DFT results

Within GGA-PBEsol, NbWMo2 [Fm-3m] is found to have an a-axis length of 6.333 Å, a ρ of 12.26 g/cc and an avg. NN distance rNN of 2.742 Å.
Within r²SCAN, Tl [P63/mmc] is found to have an a-axis length of 3.573 Å, a lattice constant c of 5.473 Å, a ρ of 11.22 g/cc, an avg. NN distance rNN of 3.427 Å, a shortest Tl nearest-neighbour distance of 3.427 Å and a longest Tl bond length in the first coordination shell of 3.573 Å. As measured, it has a = 3.456 Å (α hexagonal) and a density of 11.85 g/cm³ (hex).
Within r²SCAN, ZrSiC2 [P3m1] (+2.4% uniaxial strain along [11-20]) is found to have an a-axis length of 3.389 Å, a lattice constant c of 5.352 Å, a ρ of 4.410 g/cc, an avg. NN distance rNN of 1.949 Å, a shortest Si nearest-neighbour distance of 1.848 Å and a longest Si bond length in the first coordination shell of 2.048 Å.
tetragonal AlB2N2P [I-4m2, #119] was studied in GGA-PBEsol, where its a-axis length equals 2.969 Å, its lattice constant c equals 12.66 Å, its ρ equals 3.203 g/cc and its avg. NN distance rNN equals 1.765 Å.
Within GGA-PBEsol, tetragonal Sc2BC2 [I4/mmm, #139] is found to have an a-axis length of 3.297 Å, a lattice constant c of 10.60 Å, a ρ of 3.594 g/cc and an avg. NN distance rNN of 1.775 Å. Measurements on it find a = 3.326, c = 10.674 Å (diffraction).
calcite CaCO3 [R-3c] (+3% uniaxial strain along [0001]) was studied in GGA-PBEsol, where its a-axis length equals 4.967 Å, its lattice constant c equals 17.36 Å, its ρ equals 2.688 g/cc, its avg. NN distance rNN equals 1.508 Å, its shortest O nearest-neighbour distance equals 1.295 Å and its longest O bond length in the first coordination shell equals 1.295 Å. Experiment gives unstrained CaCO3 (calcite, R-3c) a = 4.98, c = 17.009 Å (natural white calcite, minor impurities) and a density of 2.715 g/cm³.
hcp Hf [P63/mmc] was studied in GGA-PBEsol, where its a-axis length equals 3.156 Å, its lattice constant c equals 4.993 Å, its ρ equals 13.76 g/cc, its avg. NN distance rNN equals 3.091 Å, its shortest Hf nearest-neighbour distance equals 3.091 Å and its longest Hf bond length in the first coordination shell equals 3.156 Å. Experimentally, it has a = 3.19 Å (experimental value quoted from Kittel and Donohue) and a density of 13.3 g/cm³ (hcp (A3 type), 293 K, X-ray density).
Within GGA-PBEsol, tetragonal indium aluminum nitride (InAl2N3) [I-4m2, #119] (-1.5% isotropic strain within the (001) plane) is found to have an a-axis length of 3.185 Å, a lattice constant c of 14.00 Å, a ρ of 4.930 g/cc, an avg. NN distance rNN of 1.938 Å, a shortest N nearest-neighbour distance of 1.898 Å and a longest N bond length in the first coordination shell of 2.126 Å.
Within GGA-PBEsol, B1 ZrC is found to have an a-axis length of 4.669 Å, a ρ of 6.737 g/cc, an avg. NN distance rNN of 2.334 Å, a shortest C nearest-neighbour distance of 2.334 Å and a longest C bond length in the first coordination shell of 2.334 Å. Experimentally, it has a = 4.698 Å (face-centred cubic) and a density of 6.56 g/cm³ (fcc).
Within PBE+D3(BJ), 2H-SnS2 [P-3m1, #164] (uniaxial strain ∥ [1-100]: -0.75%) is found to have an a-axis length of 3.649 Å, a lattice constant c of 5.797 Å, a ρ of 4.521 g/cc, an avg. NN distance rNN of 2.573 Å, a shortest Sn nearest-neighbour distance of 2.573 Å and a longest Sn bond length in the first coordination shell of 2.583 Å. When unstrained SnS2 (P-3m1) is measured, the density is 4.49 g/cm³. When unstrained SnS2 (hexagonal, P-3m1) is measured, a = 3.652, c = 5.902 Å (single crystal, halogen-free vapor transport, 5% excess sulfur, X-ray diffraction).
cubic mercury fluoride (HgF2) [Fm-3m, #225] (at p = 3 GPa) was studied in r²SCAN, where its a-axis length equals 5.514 Å, its ρ equals 9.454 g/cc, its avg. NN distance rNN equals 2.387 Å, its shortest Hg nearest-neighbour distance equals 2.387 Å, its longest Hg bond length in the first coordination shell equals 2.387 Å and its relative change in volume ΔV/V0 equals -2.627 %. Experiment gives HgF2 (fluorite or antifluorite, Fm-3m) at ambient pressure a = 5.551 Å.
cubic Ca3NSb [Pm-3m, #221] was studied in GGA-PBEsol, where its a-axis length equals 4.810 Å, its ρ equals 3.819 g/cc and its avg. NN distance rNN equals 2.604 Å. Experimentally, it has a = 4.854 Å (cubic antiperovskite).
Within GGA-PBEsol, indium antimonide (InSb) is found to have an a-axis length of 6.520 Å, a ρ of 5.670 g/cc, an avg. NN distance rNN of 2.823 Å and a mean bond length at the Sb site for 4-fold coordination of 2.823 Å. Measurements on it find a = 6.48 Å (cubic) and a density of 5.78 g/cm³ (cubic).
Within GGA-PBEsol, rhombohedral calcium nitride (Ca2N) [R-3m, #166] (at p = 2 GPa) is found to have an a-axis length of 3.514 Å, a lattice constant c of 18.51 Å, a ρ of 2.370 g/cc, an avg. NN distance rNN of 2.379 Å, a shortest Ca nearest-neighbour distance of 2.379 Å and a longest Ca bond length in the first coordination shell of 2.379 Å. As measured, Ca2N (R-3m) at ambient pressure has a = 3.624, c = 19.1 Å (powder diffraction).
Within GGA-PBEsol, fluorite-type SrCl2 is found to have an a-axis length of 6.914 Å, a ρ of 3.185 g/cc and an avg. NN distance rNN of 2.994 Å. In the lab, it shows a = 6.977 Å (fluorite type) and a density of 3.052 g/cm³ (fluorite, 300 K, X-ray density).
L12 TiPd3 was studied in GGA-PBEsol, where its a-axis length equals 3.866 Å, its ρ equals 10.55 g/cc and its avg. NN distance rNN equals 2.734 Å. In the lab, it shows a = 3.82 Å (diffraction).
Within GGA-PBEsol, ScAu2 [I4/mmm] is found to have an a-axis length of 3.508 Å, a lattice constant c of 8.693 Å, a ρ of 13.62 g/cc and an avg. NN distance rNN of 2.850 Å. When ScAu2 (I4/mmm) is measured, a = 3.508, c = 8.725 Å (MoSi2 type).
3C-SiC [F-43m, #216] (at p = 4 GPa) was studied in GGA-PBEsol, where its a-axis length equals 4.331 Å, its ρ equals 3.279 g/cc, its avg. NN distance rNN equals 1.875 Å, its shortest Si nearest-neighbour distance equals 1.875 Å, its longest Si bond length in the first coordination shell equals 1.875 Å and its relative change in volume ΔV/V0 equals -1.727 %. When SiC (fcc, F-43m) at ambient pressure is measured, a = 4.35 Å. When SiC (β, F-43m) at ambient pressure is measured, the density is 3.22 g/cm³ (X-ray density).
NaYS2 [R-3m] was studied in GGA-PBEsol, where its a-axis length equals 3.935 Å, its lattice constant c equals 19.77 Å, its ρ equals 3.308 g/cc and its avg. NN distance rNN equals 2.765 Å. Measurements on it find a = 3.968, c = 19.89 Å (α-NaFeO2 type, X-ray diffraction).
Within GGA-PBEsol, trigonal magnesium beryllium nitride (MgBe2N2) [P-3m1, #164] (uniaxial strain ∥ [0001]: -1%) is found to have an a-axis length of 2.953 Å, a lattice constant c of 5.030 Å, a ρ of 3.074 g/cc, an avg. NN distance rNN of 1.857 Å, a shortest Be nearest-neighbour distance of 1.771 Å and a longest Be bond length in the first coordination shell of 1.775 Å. As measured, unstrained MgBe2N2 (P-3m1) has a = 2.955, c = 5.088 Å (diffraction).
Within GGA-PBEsol, NbFeSb half-Heusler is found to have an a-axis length of 5.888 Å, a ρ of 8.804 g/cc and an avg. NN distance rNN of 2.549 Å. In experiments on it, a = 5.95 Å (half-Heusler, ceramic).
alpha-LiFeO2-type LiInO2 (+1% isotropic strain within the (001) plane) was studied in GGA-PBEsol, where its a-axis length equals 4.383 Å, its lattice constant c equals 9.131 Å, its ρ equals 5.823 g/cc, its avg. NN distance rNN equals 2.172 Å, its shortest In nearest-neighbour distance equals 2.165 Å and its longest In bond length in the first coordination shell equals 2.194 Å. When unstrained LiInO2 (I41/amd) is measured, a = 4.312, c = 9.342 Å (single crystal, diffraction).
rutile-type SiO2 was studied in GGA-PBEsol, where its a-axis length equals 4.186 Å, its lattice constant c equals 2.675 Å, its ρ equals 4.257 g/cc, its avg. NN distance rNN equals 1.763 Å, its shortest Si nearest-neighbour distance equals 1.763 Å and its longest Si bond length in the first coordination shell equals 1.811 Å. Measurements on it find a = 4.178 Å (stishovite, 296 K, X-ray diffraction) and a density of 4.3 g/cm³ (stishovite, approximate).
Within r²SCAN, rhombohedral BaCO3 [R3m, #160] (uniaxial strain ∥ [0001]: +3%) is found to have an a-axis length of 5.334 Å, a ρ of 4.321 g/cc, an avg. NN distance rNN of 1.583 Å, a shortest O nearest-neighbour distance of 1.294 Å and a longest O bond length in the first coordination shell of 1.294 Å. Measurements on unstrained BaCO3 (Pnma) find a density of 4.3 g/cm³ (288 K).